* B1 AgCl: HSE06 with spin-orbit coupling theoretical E$_{gap}$ 2.36 eV; vs measured: band gap = 3.33 eV
* Ba$_{2}$TiS$_{4}$ (space group Pnma): HSE06 theoretical E$_{gap}$ 2.96 eV
* AuSbTe (space group Pc): HSE06 theoretical E$_{gap}$ 0.64 eV
* LiGe (space group R-3m): r²SCAN theoretical E$_{gap}$ 0.00 eV
* AgInSe2 (space group R-3m): HSE06 theoretical E$_{gap}$ 0.09 eV; vs measured: AgInSe2 (chalcopyrite, I-42d): band gap = 1.24 eV
* Li$_{2}$MgPdO$_{3}$ (space group Pmmn): r²SCAN theoretical E$_{gap}$ 1.72 eV
* orthorhombic antiperovskite Sr$_{3}$SiO: HSE06 theoretical E$_{gap}$ 0.76 eV; vs measured: optical gap = 0.84 eV (from a Tauc plot for a direct gap, at room temperature, by diffuse reflectance, on a pressed powder)
* NaLi3Zn2I8 (space group R-3m): G0W0 with spin-orbit coupling theoretical E$_{gap}$ 3.95 eV
* Rb$_{3}$BAs$_{2}$ (space group C2/c): HSE06 theoretical E$_{gap}$ 2.12 eV
* TaOBr$_{2}$ (space group C2/m): r²SCAN+rVV10 theoretical E$_{gap}$ 1.13 eV
* Mg$_{6}$SbAsN$_{2}$ (space group Fm$\bar{3}$m): HSE06 theoretical E$_{gap}$ 1.85 eV
* YBrF$_{2}$ (space group R$\bar{3}$m): HSE06 theoretical E$_{gap}$ 6.19 eV